| Formula | Space group | Case | measured | Functional | Remark | Result |
|---|---|---|---|---|---|---|
| ordered ZnS0.8Se0.2 | No. 8 | - | - | DFT-PBE | - | calculated min. direct gap 1.954 eV |
| In2AlAs3 | No. 9 | (010) surface plane, 19.2 Å thick | - | DFT-PBEsol | doubtful: it includes the strain energy of another functional's geometry | surface energy γ 0.70 J/m2 |
| D022-TiGa3 | - | (100) surface plane, 7.6 Å thick | - | DFT-PBE | - | work function 4.34 eV |
| BiInS3 | No. 11 | (010) surface plane, 7.7 Å thick | BiInS3 (Pnma): band gap = 1.3 eV (film, 500 nm, optical absorption) | HSE06@PBE | - | calculated band gap 2.49 eV |
| Ga5AsSb4 | I-4 | (100) surface, 9.5 Å film | - | DFT-PBEsol | - | ionization potential (IP) 4.95 eV |
| Al2TeSe | R3m | neutral Se vacancy, 28-atom cell, from the pure elements | - | PBE+D3(BJ) | - | E_form 3.72 eV |
| In6NP5 | P2 | neutral In-on-P antisite (site 3 of 3), 24-atom cell, from the pure elements | - | MACE-MPA-0 (machine-learned potential) | - | E_form 1.72 eV |
| Sn2PtSSe5 | No. 156 | - | - | rev-vdW-DF2 | - | lattice parameter along the a axis 3.797 Å; cell length c 17.16 Å |
| AlCu | No. 12 | - | - | DFT-PBEsol | - | density of states within about 0.2 eV of the Fermi energy 0.338 states/eV per atom |
| ordered Sn0.0625Si0.4375Ge0.5 | No. 1 | - | - | DFT-PBE | - | lattice parameter along the a axis 4.012 Å; b 6.940 Å; cell length c 13.90 Å |
| CaSn | No. 63 | (100) surface plane, 9.6 Å thick | - | DFT-PBE | - | calculated band gap 0.00 eV |
| FeSb2 | No. 58 | (010) surface plane, 6.5 Å thick | bulk FeSb2 (orthorhombic marcasite-type, Pnnm): band gap = 0.03 eV (single crystal, 10 K, infrared reflectivity) | DFT-PBE | - | calculated band gap 0.00 eV |